Computed values

With rev-vdW-DF2, we obtain for Ru2TiGe [Fm-3m] a lattice parameter a of 6.049 Å. In experiments on it, a = 6.034 Å (polycrystal, 300 K, powder X-ray diffraction).
Calculations on tetragonal ThOSe (thorium oxyselenide) [P4/nmm] with BEEF-vdW yield a lattice parameter a of 4.054 Å and a cell parameter along the c axis of 7.153 Å. Experimentally, it has a = 4.038, c = 7.03 Å (PbFCl type).